Calculated properties

PBEsol predicts that Cu3NbSe4 [I-42m] has a formation energy of -0.3 eV per atom. Experimentally, Rb2O (cubic, Fm-3m) has a formation enthalpy of -337 kJ/mol (298 K). SevenNet-l3i5 (machine-learned potential) predicts that Rb2O [I4_1/amd] has a formation energy of -0.8 eV per atom. PBEsol predicts that MnAg5 [Cmmm] has a density of states within about 0.2 eV of the Fermi level of 0.394 states/eV per atom, a spin polarisation near the Fermi level of -27.20 %, a shear modulus (Hill average) of 36.72 GPa, a Young's modulus (Hill average) of 99.69 GPa, a largest spin moment on one atom of 4.133 μB and a Poisson's ratio (Hill average) of 0.358. r2SCAN gives Cd5ZnS3Se3 [P3m1] (-0.75% biaxial strain in the (10-10) plane) a hole mass (harmonic mean over directions) of 0.343 m_e, an energy relative to the unstrained cell of 0.884 meV/atom and a mean in-plane stress, positive in tension of -0.609 GPa. PBEsol predicts that KYFeCl6 [P312] has a formation energy of -1.7 eV per atom. r2SCAN predicts that Sn3SiO8 [I-42m] has a formation energy of -2.0 eV per atom. When C3H12GaN (R3m) at ambient pressure is measured, the volume is 9.78 Å³/atom (150 K, diffraction). rev-vdW-DF2 gives C3H12GaN [R3m] (at 8 GPa) a volume of 7 Å³ per atom. PET-OMat-S (machine-learned potential) gives Ti2TaSn [P4_2/mmc] a volume of 18 Å³ per atom. HSE06 gives Nb8Ni3Pd [C2/m] a formation energy of -0.1 eV per atom. r²SCAN+rVV10 predicts that Ti4CoAg8Al3 [P4/mmm] (at 8 GPa) has a net magnetic moment of 0.4 μB per atom. HSE06 gives Y3TiAl2O9 [P-3m1] a net magnetic moment of 0.1 μB per atom. PBEsol gives HfVW2N2 [Amm2] a density of 13.95 g/cm³, a mean distance to the nearest neighbour of 2.008 Å, a lattice constant a of 2.969 Å, a lattice constant b of 7.062 Å, a lattice constant c of 7.099 Å and a mean distance from the W site to its 3 nearest neighbours of 2.092 Å. HSEsol gives MoCuCo [P2_1/m] a computed band gap of 0.0 eV. vdW-DF-cx gives BaMn2Sn2 [I4/mmm] a formation energy of -0.2 eV per atom. r2SCAN gives Ru9Al [P-6m2] (-0.5% biaxial strain in the (11-20) plane) a lattice constant a of 2.716 Å, a lattice constant c of 21.03 Å, a density of 11.53 g/cm³, a mean distance to the nearest neighbour of 2.619 Å, a shortest distance from Al to its first shell of neighbours of 2.600 Å and a longest distance from Al to its first shell of neighbours of 2.733 Å. HSE06+D3 predicts that GeI3 [R-3] (-1.5% biaxial strain in the (10-10) plane) has a computed band gap of 2.9 eV.